PbCO3 (Pnma) / GGA-PBE / density 5.738 g/cm³ / mean distance to the nearest neighbour 1.551 Å / lattice constant a 7.208 Å / lattice constant b 9.091 Å / lattice constant c 4.721 Å / mean distance from the Pb site to its 6 nearest neighbours 2.586 Å [measured: density 6.6 g/cm³ (cerussite, average for mineral), a = 6.141, b = 5.179, c = 8.492 Å (diffraction, on the paper's own axes)]
InGa3N4 (Pc) / vdW-DF-cx / hole mass (harmonic mean over directions) 0.296 m_e
AuAlSe2, nanosheet / DFT-LDA / computed band gap 0.94 eV
ZnSiO3 (C2/m), -0.75% uniaxial strain along [010] / GGA-PBEsol / energy relative to the unstrained cell 0.598 meV/atom / uniaxial stress, positive in tension -2.277 GPa